Crystal, Space group, Case, Functional, Result, lab value
ScHfB4, P6/mmm, -, DFT-r2SCAN, average volume per atom 10 Å³ per atom, -
copper(I) tetrafluoroborate (CuBF4), Cmcm, -, DFT-HSE06, calculated band-gap energy 3.8 eV, -
K2PdO2, Immm, -, DFT-HSE06, calculated min. direct gap 3.52 eV, -
RbLiO, Pnma, -, r2SCAN+rVV10, formation energy from the elements -1.6 eV atom⁻¹, -
BaHgSe2, I4/mcm, -, r2SCAN+rVV10, bulk elastic modulus 33 GPa, -
Mg2Cu, Cmce, non-spin-polarized, DFT-r2SCAN, formation energy from the elements 0.1 eV atom⁻¹, "Mg2Cu (Fddd): formation enthalpy = -28.65 kJ/mol, or -0.09898 eV/atom (calorimetry)"
Li2B4O7, C2, -, DD-r2SCANH, "smallest vertical gap relative to the band gap Eg, both from DD-r2SCANH 0.02 eV", -
CrTiS2, P-3m1, -, DFT-PBE, bulk elastic modulus 85 GPa, -
Lu2PtIn8, P4/mmm, non-spin-polarized, DFT-r2SCAN, average volume per atom 23 Å³ per atom, -
CaYHfB6, P6mm, -, DFT-r2SCAN, net spin moment 0.0 μB per atom, -
GaAlO3, R-3, -, DFT-HSE06, calculated min. direct gap 6.18 eV, "GaAlO3 (alloy, R-3c): band gap = 6.45 eV (film, XPS energy-loss onset)"
C6P2O5, C2, -, DFT-r2SCAN, crystallographic density Dx 2.15 g/cm³; formation energy with respect to competing phases 64 meV atom⁻¹; cohesive energy 6.20 eV atom⁻¹, -
Sr2SiSe4, P21/m, -, HSEsol, average volume per atom 27 Å³ per atom, -
Ti3AlN, Pm-3m, -, DFT-r2SCAN, bulk elastic modulus 174 GPa, -
NaAuBr4, P-1, -, r2SCAN+rVV10, crystallographic density Dx 4.99 g/cm³; formation energy with respect to competing phases 19 meV atom⁻¹; cohesive energy 2.51 eV atom⁻¹, -
rubidium tetrafluoroaurate (RbAuF4), I4/mcm, -, r2SCAN+rVV10, crystallographic density Dx 5.45 g/cm³; formation energy with respect to competing phases 11 meV atom⁻¹; cohesive energy 3.33 eV atom⁻¹, "density = 5.25 g/cm³ (KBrF4 type, powder, X-ray density)"
Li5TlS4, P-3m1, -, DFT-r2SCAN, average volume per atom 19 Å³ per atom, -
sodium ozonide (NaO3), Imm2, -, DFT-r2SCAN, average volume per atom 13 Å³ per atom, volume = 13.33 Å³/atom (diffraction)
Ta3Co, Pnma, -, DFT-PBE, average volume per atom 17 Å³ per atom, -
gamma′-tetrairon nitride, -, "double counting: fixed, kelvin: 600", "PBEsol+DMFT at 600 K with a fixed double counting, paramagnetic", DMFT bandgap Eg in the PM phase 0.0 eV; largest long-lived local moment of the paramagnet along a single axis from dynamical mean-field theory 2.7 μB; max. local √⟨m_z²⟩ (DMFT) 2.90 μB, -
K2NiF5, P4/mmm, -, r2SCAN+U, crystallographic density Dx 3.00 g/cm³, -
lithium metavanadate (LiVO3), Ama2, -, r2SCAN+rVV10, net spin moment 0.0 μB per atom, -
water (H2O), P42nm, non-spin-polarized, r2SCAN+rVV10, formation energy from the elements -1.1 eV atom⁻¹, "H2O (ice, P63/mmc): formation enthalpy = -292.72 kJ/mol, or -1.0113 eV/atom (298 K)"
scheelite-type PbWO4, I41/a, -, the Bethe-Salpeter equation (on r2SCAN's bands), "BSE-calculated electron–hole binding energy of the lowest-lying spin-singlet exciton 0.612 eV; energy of the first bright exciton relative to the lowest singlet exciton 0.000 meV; first bright exciton's total oscillator strength 5.72 per nm³; oscillator strength f of the lowest-energy bright exciton, maximized over light polarization 8.6 per nm³; exciton singlet–triplet splitting 172.8 meV", -
Na4SrSI4, I4/mmm, -, the RPA on formation and cohesion (on PBEsol's orbitals), RPA-calculated E_form -1.65 eV atom⁻¹; cohesive energy E_coh from ACFDT-RPA 2.89 eV atom⁻¹, -
ordered InBr0.5Cl0.5, Amm2, -, HSEsol, net spin moment 0.0 μB per atom, -
Bi4Be3O3, P321, -, r2SCAN+rVV10, crystallographic density Dx 6.72 g/cm³; cohesive energy 4.69 eV atom⁻¹; density of states at the Fermi energy 0.027 per eV per atom, -
CeAcSc2O6, Pmc21, -, r2SCAN+U, average volume per atom 14 Å³ per atom, -
Ni3PtZn4, I4/mmm, -, DFT-r2SCAN, crystallographic density Dx 10.70 g/cm³; cohesive energy 3.54 eV atom⁻¹; density of states at the Fermi energy 0.276 per eV per atom, -
AgPbAuO2, C2/c, -, r2SCAN+rVV10, elastic shear modulus 16 GPa; Young modulus 45 GPa, -
SrAlNbO5, C2/c, -, an optimally tuned hybrid (PBE-based), tuned short-range Fock exchange fraction α 28.1 %; mean-square spread of the Wannier orbital chosen for optimal tuning 1.08 Å², -
Ba2ZnN2, I4/mmm, -, DFT-HSE06, calculated band-gap energy 1.3 eV, -